DFT results

Calculations on V4SiN3 (P63/mmc) with PBEsol yield a formation energy of -1.03 eV per atom.
With a model fitted to full electron-phonon transport (PBEsol, on bands fitted to HSE06's), we obtain for trigonal SrAs$_2$O$_6$ (P-31m) a maximum n-type power factor (direction-averaged, from a model fitted to full matrix elements) of 2.4 μW/(cm K²).
Calculations on monoclinic ordered CdSe$_{0.2}$S$_{0.8}$ (P2$_1$) with r²SCAN+rVV10 yield a theoretical electronic band gap of 1.49 eV.
When Ga2O3 (C2/m) is measured, the band gap is 4.9 eV (direct). Calculations on β-Ga2O3 (C2/m) with DD-RSH-CAM with spin-orbit coupling yield a theoretical electronic band gap of 5.67 eV.
With r²SCAN, for the best-conducting or the mean polarisation, we obtain for orthorhombic Zr$_2$Al$_3$ (Fdd2) (remark: above a zero of ε1 at 0.94 eV that is too damped to count) a lowest plasmon energy for the most conductive or the average polarisation of 16.35 eV.
Calculations on orthorhombic Ag$_2$CdGeS$_4$ (Pmn2$_1$) with AMSET without the carriers' screening of phonons (r²SCAN's bands fitted to HSE06's, with spin-orbit coupling) yield an AMSET hole drift mobility at T = 600 K of 6 cm² V⁻¹ s⁻¹, a maximum p-type power factor at 600 K from AMSET of 5.2 μW/(cm K²), a p-type Seebeck coefficient S (10¹⁹ cm⁻³, 600 K, AMSET) of 432 uV/K, a ZT_max (p-type, T = 600 K, κ$_{ph}$ assumed) of 0.25, an AMSET-calculated p-type mobility at 600 K along the axis with the second-highest mobility of 3 cm² V⁻¹ s⁻¹ and an inverse hole lifetime due to polar phonons in the impurity-free crystal at 600 K of 234.6 per ps.
Calculations on Ge2Te3 (P-1) (carriers: electrons) with HSE06 yield a HSE06 electron effective mass along the lightest direction of 0.28 m₀, a m$_e$* (HSE06, heaviest direction) of 1.24 m₀, an assured electron density-of-states effective mass (HSE06) of 0.93 m₀, an n-type Fermi surface complexity factor N$_v$*K* from HSE06 of 2.4, an assured HSE06 conduction-band complexity factor of 2.4 and a HSE06 minimum direct CB1–CB2 splitting near the CBM of 0.47 eV.
Calculations on Pb2SeS (R-3m) with r2SCAN yield a cell volume per atom of 28.1 Å³ per atom.
With HSE06 with independent particles, at long wavelengths, we obtain for kesterite Ag$_2$ZnSiS$_4$ a static-limit birefringence Δn(0) at the HSE06 independent-particle level of 0.058 and a static refractive index (HSE06, independent-particle approximation) of 2.32.
With r²SCAN+rVV10, we obtain for AgZn2InTe4 (I-4) (temperature: 300) a largest eigenvalue of κ$_{lat}$ (r2SCAN, phonon BTE, T = 300 K) of 3.74 W/m-K, an average lattice thermal conductivity κ$_L$ at room temperature without isotope scattering (Boltzmann transport equation, r2SCAN) of 3.72 W/m-K, a four-phonon scattering fraction for heat-carrying modes at room temperature from the Boltzmann transport equation with r2SCAN of 24.0 %, a mean free path above which phonons carry half of the heat at room temperature (Boltzmann transport, r²SCAN) of 136.2 nm, a phononic thermal conductivity κ$_{ph}$ parallel to the crystallographic a axis at room temperature from the BTE at the r2SCAN level of 3.74 W/m-K and a lattice thermal cond. κ$_{latt}$ ∥ b (T = 300 K, r2SCAN, Boltzmann eq.) of 3.74 W/m-K.
Measurements on Al4SiC4 (P63mc) find a smallest direct gap of 3.2 eV (hexagonal wurtzite-type Al4SiC4, phase modulated spectroscopic ellipsometry) and a density of 3.03 g/cm³ (hexagonal). With HSE06, we obtain for hexagonal Al$_4$SiC$_4$ a theoretical minimum direct band gap of 2.67 eV, a calculated density of 3.05 g/cm3 and an energy above the lowest-energy combination of other phases of 51 meV atom⁻¹.
Calculations on hexagonal Zr$_3$Nb$_2$Si$_3$ (P6$_3$/mcm) with r2SCAN yield a calculated density of 6.29 g/cm3, an energy above the lowest-energy combination of other phases of 16 meV atom⁻¹, an atomization energy per atom of 6.35 eV per atom and a DOS at E$_F$ of 0.54 per eV per atom.